{"formula": "Ti₆C₅O", "sg": "P4/mmm", "xc": "PBEsol", "bulk modulus K [GPa]": 263}
{"formula": "PdNb₇S₁₆", "sg": "Pmma", "case": "(100) facet", "xc": "r2SCAN+rVV10", "surface formation energy [J m-2]": 0.2}
{"formula": "LiZnP (lithium zinc phosphide)", "sg": "F4̄3m", "xc": "r2SCAN+rVV10", "volume [A^3/atom]": 15, "lab value": "volume = 16.08 Å³/atom (diffraction)"}
{"formula": "WMoO₆", "sg": "P2₁", "xc": "r2SCAN", "enthalpy of formation [eV atom⁻¹]": -2.2}